compound; space group; system; functional; remark; average volume per atom [Å^3/atom]; observed
AgBTe2; Cc; at 4 GPa; DFT-PBEsol; -; 22; -
CaNbOsGa; F4̄3m; -; CAM-B3LYP; -; 17; -
Lu6N3S2O; C2/m; -; DFT-HSE06; -; 15; -
ordered Hf₀.₇₅Ti₀.₂₅N; I4/mmm; -; DFT-HSE06; -; 11; -
CaPd2Sn; R-3m; +4.5% uniaxial strain along [1-100]; DFT-PBEsol; -; 20; -
H₂InBr₅; P1; -; optB88-vdW; -; 28; -
In4NP2As; P-4m2; -; PET-OMat-S (machine-learned potential); -; 24; -
In₂SSe₂; Imm2; -; DFT-PBEsol; -; 28; -
BeCuP; R3̄m; -; DFT-PBEsol; -; 12; -
NaGeSb; P6₃mc; -; r²SCAN+SOC; -; 28; -
tantalum(V) oxide (Ta₂O₅); Cmmm; external pressure of 6 GPa; DFT (LDA); -; 13; Ta2O5 (Pmmm) at ambient pressure: volume 12.73 Å³/atom (diffraction)
IrO2; P42/mnm; -; r²SCAN+D3(BJ)-ATM; -; 11; volume 10.68 Å³/atom (diffraction)
spinel nickel germanate; -; +1% biaxial strain parallel to (001); PBEsol0; -; 10; -
MgHg₅ZnTe₇; R3m; -; DFT-PBEsol; -; 33; -
YAuCuSi₂; I4̄m2; -; DFT-HSE06; -; 17; -
ordered Mg₀.₂₅Zn₀.₇₅O; R3̄m; -; rVV10; -; 10; -
TiNiAs; P6₃/mmc; -; AM05; -; 14; -
LiLuC; F4̄3m; -; DFT-PBEsol; -; 14; -
HfNb3S6; R-3; -; HSE03; -; 21; -
ordered CuGa₀.₅Al₀.₅S₁.₅Se₀.₅; P1; -; PET-MAD-S 1.6 (machine-learned potential); -; 19; -
Ru₂Pt₃; R3̄m; +0.8% biaxial strain parallel to (0001); DFT-PBEsol; -; 15; -
Al₆N₂PAs₃; P3m1; -; MACE-MPA-0 (machine-learned potential); -; 18; -
CuAgHgSiTe₄; I4̄; -; OFR2; -; 29; -
CoSnGe; F4̄3m; -; SevenNet-0 (machine-learned potential); -; 18; -
CsAgCl₂; P4/nmm; -; MACE-MPA-0+D3(BJ) (machine-learned potential); -; 32; CsAgCl2 (Cmcm): volume 29.84 Å³/atom (diffraction)
KAg₂PTe₄; I4̄2m; -; DFT-r2SCAN; -; 32; -
Sr₃Ag₂Zn; P2/m; -; PET-OMAD-S (machine-learned potential); -; 28; -
karelianite (vanadium trioxide); -; [0001] axis strained uniaxially by +2.4%; SevenNet-0 (machine-learned potential); -; 11; unstrained V2O3 (R-3c): volume 9.86 Å³/atom (diffraction)
ZrAuCuSn; F4̄3m; -; MACE-MPA-0 (machine-learned potential); -; 19; -
ordered Ag₂Si₀.₅Ge₀.₅S₃; Cm; -; DFT-PBEsol; -; 21; -
Li₄SrSb₂; R3̄m; -; PET-OMAD-S (machine-learned potential); -; 22; -
infinite-layer LaNiO₂; -; -1.6% biaxial strain parallel to (001); DFT-r2SCAN; doubtful; 13; -